Cr5Ti (C2/m, monoclinic), (010) in-plane biaxial strain of -2.4% by HSEsol → volume 11.3 Å³/atom
Co2HfSi2 (I4/mmm), -1% biaxial strain in the (110) plane by PBEsol → volume 12.8 Å³/atom
BaIS (C2/m, monoclinic) by PET-OMat-S (machine-learned potential) → volume 38.5 Å³/atom
K2ThPbSeS3 (Pm) by HSE06 → volume 29.5 Å³/atom
Sr2Ca2Ru4SiGe3 (I4mm) by vdW-DF3-opt2 → volume 21.3 Å³/atom
Pb2SrTe3 (P-3m1, trigonal) by rev-vdW-DF2 → volume 36.5 Å³/atom
GeSi2 (P-3m1, trigonal), (0001) in-plane biaxial strain of -3% by r2SCAN → volume 19.9 Å³/atom
AlGeLi (F-43m, cubic) by PET-OMAD-S (machine-learned potential) → volume 17.6 Å³/atom [lab value: volume = 17.81 Å³/atom (293 K, diffraction)]
LaLiSTe (R-3m, rhombohedral) by r2SCAN+SOC → volume 27.9 Å³/atom
HfRe4Zr (F-43m, cubic) by PBEsol → volume 17.0 Å³/atom
Ca3AlN (Pm-3m) by r2SCAN → volume 23.4 Å³/atom
tetrachloroplumbane (I-42m, tetragonal), at a pressure of 3 GPa by sX-LDA → volume 24.4 Å³/atom [lab value: PbCl4 (C2/c) at ambient pressure: volume = 30.40 Å³/atom (150 K, diffraction)]
BiLaTeY (Cm, monoclinic) by PET-MAD-S 1.6 (machine-learned potential) → volume 32.9 Å³/atom
La2GaAl2Sn (Amm2) by PBEsol → volume 24.8 Å³/atom
MgPd3 (I4/mmm, tetragonal) by r2SCAN+SOC → volume 15.2 Å³/atom
AlGa3P4 (R3m, rhombohedral) by PBEsol → volume 20.2 Å³/atom
Cu2LaSc (P4/mmm, tetragonal) by HSE06 → volume 20.8 Å³/atom
magnesium boronitride (P63/m, hexagonal), at a pressure of 9 GPa by PBEsol → volume 9.5 Å³/atom [lab value: Mg3BN3 (P63/mmc) at ambient pressure: volume = 12.46 Å³/atom (diffraction)]
Pd2RuSc3 (P4/mmm, tetragonal) by PBEsol → volume 16.9 Å³/atom
SrGaSi (Pmmm) by optB88-vdW → volume 24.2 Å³/atom
NiAg8 (I4/mmm) by HSE06 → volume 16.9 Å³/atom
AlAs2Ga2InSb2 (Cm, monoclinic) by LDA → volume 26.3 Å³/atom
F2INa (P63/mmc, hexagonal) by HSE06 → volume 21.4 Å³/atom
B2 MnRh, (110) in-plane biaxial strain of +1.6% by CHGNet 0.3.0 (machine-learned potential) → volume 14.2 Å³/atom [lab value: unstrained MnRh (Pm-3m): volume = 14.10 Å³/atom (diffraction)]
CAS2 (P-3, trigonal) by AM05 → volume 12.9 Å³/atom [lab value: CaAl2Si2O8 (P-1): volume = 12.86 Å³/atom (diffraction)]
tantalum(II) oxide (R-3m, rhombohedral), at a pressure of 4 GPa by MACE-MPA-0 (machine-learned potential) → volume 11.3 Å³/atom [lab value: TaO (Fm-3m) at ambient pressure: volume = 10.81 Å³/atom (diffraction)]
LiSrAs (P4/nmm) by r2SCAN → volume 23.3 Å³/atom [lab value: LiSrAs (Pnma): volume = 23.13 Å³/atom (295 K, diffraction)]
InMn2Y (R3m, rhombohedral) by PBEsol (remark: doubtful) → volume 19.3 Å³/atom
LaO3Tl (P63/mmc, hexagonal) by PBEsol → volume 16.3 Å³/atom
ZrTiN2 (P-6) by optB86b-vdW → volume 11.8 Å³/atom
Cu3Pd (R-3m, rhombohedral) by PBEsol → volume 12.4 Å³/atom [lab value: Cu3Pd (P4/mmm): volume = 12.50 Å³/atom (diffraction)]
Zn2As2O7 (C2/c) by PBEsol → volume 12.4 Å³/atom